Simulation summary

Crystal  Symmetry  Case  Functional  Volume [Å³/atom]  expt.
tetragonal VPbO₃  P4/nmm  -  r2SCAN  15.4  VPbO3 (P4mm): volume 13.53 Å³/atom (300 K, diffraction)
orthorhombic RbOH  Cmc2₁  -  PBE  16.7  -
tetragonal PdCs₂Br₂Cl₃  I4/mmm  -  HSEsol  33.9  -
Lu3Au3Sb4  I-43d  -  r2SCAN  23.5  -
MgIn3  R-3m  -  PBE  25.6  -
hexagonal FeTaB  P6̄2m  non-spin-polarized  r2SCAN  10.8  -
hexagonal Pb₃CdCa₅  P6̄2m  non-spin-polarized  r2SCAN  30.2  -
Rh2CrSn  Fm-3m  -  r2SCAN  15.3  -